OSV (space group Cmmm, no. 65), at 8 GPa | PBE | net moment: 0.32 μB/atom
ordered MnSe$_{0.25}$Te$_{0.75}$ (space group Pmm2, no. 25), +5.4% shear, axes [100] and [001] | vdW-DF-cx | net moment: 0.00 μB/atom
MnO$_{4}$W (space group Cmmm, no. 65) | HSE06 | net moment: 0.79 μB/atom
BiMn$_{2}$SbSr (space group P3m1, no. 156) | LDA | net moment: 0.00 μB/atom
Mn$_{2}$Ni$_{3}$O$_{7}$ (space group Cmc2$_{1}$, no. 36) | r²SCAN | net moment: 0.86 μB/atom
HgLuV (space group Fmm2, no. 42), biaxial ε$_{∥}$ = -3%, (010) plane | HSE06 | net moment: 0.00 μB/atom
Ir$_{2}$O$_{8}$RuTa (space group Cmm2, no. 35) | PBE+U | net moment: 0.07 μB/atom
BCsFeO$_{3}$ (space group P2$_{1}$2$_{1}$2$_{1}$, no. 19) | r²SCAN | net moment: 0.00 μB/atom
GdLaO$_{3}$ (space group P3m1, no. 156) | r2SCAN+rVV10 | net moment: 1.40 μB/atom
O$_{4}$TiV (space group P$\bar{4}$2$_{1}$m, no. 113), biaxial ε$_{∥}$ = -1.5%, (100) plane | PBEsol | net moment: 0.17 μB/atom
RbKDy2S4 (space group C2/m), -2% biaxial strain in the (001) plane | PBE | net moment: 1.25 μB/atom
F$_{7}$FeNa$_{2}$Sc (space group Imma, no. 74) | r²SCAN | net moment: 0.00 μB/atom
Al$_{2}$GaNiY (space group Pnma, no. 62) | PBE | net moment: 0.00 μB/atom
NbWV2O8 (space group Cmm2), +2.4% biaxial strain in the (100) plane | LAK | net moment: 0.25 μB/atom
huntite-type B$_{4}$Fe$_{3}$LaO$_{12}$, biaxial ε$_{∥}$ = +0.75%, (0001) plane | PBEsol+U (remark: not the ground state) | net moment: 0.75 μB/atom
Bi$_{2}$CoFeO$_{6}$ (space group R3, no. 146) | PBEsol | net moment: 0.50 μB/atom
CuLi$_{3}$O$_{6}$V$_{2}$ (space group C2/m, no. 12) | r²SCAN | net moment: 0.17 μB/atom
O$_{6}$Pb$_{2}$RuTi (space group I4/m, no. 87) | r²SCAN | net moment: 0.20 μB/atom
HfO$_{6}$Pb$_{2}$Ru (space group I4mm, no. 107) | PBE | net moment: 0.20 μB/atom
Mn$_{2}$Sb$_{2}$Sc (space group P$\bar{3}$m1, no. 164), biaxial ε$_{∥}$ = +2.4%, (0001) plane | r²SCAN | net moment: 0.00 μB/atom
CoFeMn (space group I4mm, no. 107), +1.12% shear, axes [100] and [001] | PBEsol (remark: doubtful) | net moment: 0.42 μB/atom
O$_{4}$RhSr$_{2}$ (space group I4/mmm, no. 139) | WC | net moment: 0.15 μB/atom
elpasolite VKRb2F6 | LDA | net moment: 0.20 μB/atom
Al$_{2}$FeLa$_{3}$O$_{9}$ (space group P4/mmm, no. 123), at 12 GPa | r²SCAN (remark: doubtful: the k-mesh, or the interpolation on it, may be too coarse) | net moment: 0.17 μB/atom
fct FePt, biaxial ε$_{∥}$ = +1%, (001) plane | LDA | net moment: 1.56 μB/atom; vs expt.: unstrained FePt (P4/mmm): net moment 1.7 μB/atom
CoFe$_{6}$Pt (space group P4/mmm, no. 123), biaxial ε$_{∥}$ = -0.8%, (100) plane | PBEsol | net moment: 2.25 μB/atom
Br$_{5}$ClFeMg$_{2}$ (space group P3m1, no. 156) | r²SCAN | net moment: 0.44 μB/atom
CeLa$_{3}$O$_{4}$ (space group Amm2, no. 38), at 15 GPa | PBE+D3(BJ)+U | net moment: 0.35 μB/atom
CrGe$_{2}$SiTa$_{4}$ (space group I4/mcm, no. 140) | PBE | net moment: 0.00 μB/atom
As$_{4}$Ca$_{2}$Co$_{3}$ (space group I4/mmm, no. 139) | PBE | net moment: 0.00 μB/atom
I$_{2}$MoP$_{2}$V (space group P$\bar{6}$m2, no. 187), at 0.5 GPa | LDA (remark: doubtful) | net moment: 0.29 μB/atom
CoF$_{6}$Zr (space group Fm$\bar{3}$m, no. 225), cell parameters taken from CrZrF$_{6}$ | PBE | net moment: 0.38 μB/atom